DFT results

* stannite copper manganese tin sulfide in #121: PBE volume 20.7 Å³/atom
* Cd2SeTe in #156, at 8 GPa: LDA computed smallest direct gap 0.226 eV
* Ti3TaNb2C6 in P2/m, +1.5% shear strain between [100] and [001]: PET-OMat-S (machine-learned potential) energy relative to the unstrained cell 1.468 meV/atom, shear stress 2.880 GPa
* HfTiN2 in C2/m, +4.5% biaxial strain in the (100) plane: PBEsol lattice constant a 9.917 Å, lattice constant b 3.228 Å, lattice constant c 5.606 Å, density 9.576 g/cm³, mean distance to the nearest neighbour 2.166 Å, shortest distance from Ti to its first shell of neighbours 2.147 Å
* Al4N3F3 in #5: GW (G₀W₀@PBEsol) computed smallest direct gap 5.071 eV
* selenium (Se) in #221, +2.4% biaxial strain in the (001) plane: MACE-MPA-0 (machine-learned potential) volume 24.0 Å³/atom [experiment: unstrained Se (P21/c): volume 30.28 Å³/atom (diffraction)]
* ZnHfTa2O8 in #3: HSE06@PBE computed band gap 5.55 eV
* GeGa2S4 in #166, at 2 GPa: LDA volume 17.6 Å³/atom
* La2NiSnO6 in #123: AM05 magnetic moment 0.04 μB/atom
* LaAsTe3 in #11, +3% uniaxial strain along [100]: PBE longest distance from As to its first shell of neighbours 2.674 Å, mean transverse strain -0.546 %
* RbThCuS3 in #63: r²SCAN density 5.000 g/cm³, mean distance to the nearest neighbour 2.591 Å, lattice constant a 4.102 Å, lattice constant b 14.57 Å, lattice constant c 10.60 Å, mean distance from the Rb site to its 6 nearest neighbours 3.431 Å [experiment: a = 4.089, b = 14.451, c = 10.532 Å (single crystal, single-crystal X-ray diffraction, on the paper's own axes)]
* AlNbC2 in P63mc: PBE (remark: doubtful) volume 13.4 Å³/atom